{"compound": "LuSbO4", "space_group": "C2/c", "method": "PBEsol", "εs": 15.1}
{"compound": "chalcopyrite MgSiN2", "space_group": "I-42d", "method": "r2SCAN", "εs": 8.5, "measured": "MgSiN2 (Pna21): static permittivity = 10 (powder)"}
{"compound": "Al3P2As", "space_group": "#156", "method": "PBEsol", "εs": 10.9}
{"compound": "Sr2SeH2", "space_group": "#139", "method": "r2SCAN+D3(BJ)", "εs": 11.6}
{"compound": "BaAgBiS3", "space_group": "#11", "method": "PBEsol", "remark": "doubtful", "εs": 31.7}
{"compound": "BaCa2SeO6", "space_group": "R-3", "system": "-2% biaxial strain in the (0001) plane", "method": "PBEsol", "εs": 13.2}
{"compound": "Sb2ScAlO6", "space_group": "#160", "method": "r2SCAN", "εs": 13.0}
{"compound": "MgY2GeN4", "space_group": "#121", "method": "r2SCAN", "εs": 11.6}
{"compound": "BaSrCaAs2", "space_group": "#36", "method": "PBEsol", "remark": "doubtful", "εs": 18.4}
{"compound": "ZnO", "space_group": "#216", "method": "LDA", "remark": "doubtful", "εs": 10.0, "measured": "ZnO (P63mc): static permittivity = 8.84"}
{"compound": "Ag4SrPbO4", "space_group": "#5", "method": "r2SCAN", "εs": 10.9}
{"compound": "MgY2ZrN4", "space_group": "I-42m", "method": "r2SCAN", "εs": 11.4}
{"compound": "Sc3InS6", "space_group": "#146", "method": "r2SCAN", "εs": 20.8}
{"compound": "TiGe2C3", "space_group": "P63mc", "method": "PBEsol", "εs": 17.2}
{"compound": "CdN6", "space_group": "#5", "system": "uniaxial [100] strain of -2.4%", "method": "r2SCAN", "εs": 8.8}
{"compound": "MgIn2Se4", "space_group": "I-4", "method": "r2SCAN", "εs": 8.9}
{"compound": "BaCa2P2", "space_group": "#164", "system": "uniaxial [11-20] strain of +3%", "method": "r2SCAN", "εs": 14.5}
{"compound": "RbAuS2", "space_group": "#47", "method": "PBEsol", "remark": "doubtful", "εs": 9.2}
{"compound": "Y2CF2", "space_group": "P-3m1", "method": "r2SCAN+D3(BJ)-ATM", "εs": 24.7}
{"compound": "KLuSe2", "space_group": "P-3m1", "method": "PBEsol", "εs": 12.8}
{"compound": "AlSn3C3N", "space_group": "#6", "method": "PBEsol", "remark": "doubtful", "εs": 13.1}
{"compound": "ordered In0.5Ga0.25Al0.25P", "space_group": "#8", "system": "biaxial ε∥ = -3.6%, (100) plane", "method": "r2SCAN+D4", "εs": 11.1}
{"compound": "Rb2AgIrCl6", "space_group": "#87", "method": "r2SCAN", "remark": "doubtful", "εs": 7.4}
{"compound": "SrCaMgPAs", "space_group": "#36", "method": "r2SCAN", "εs": 14.4}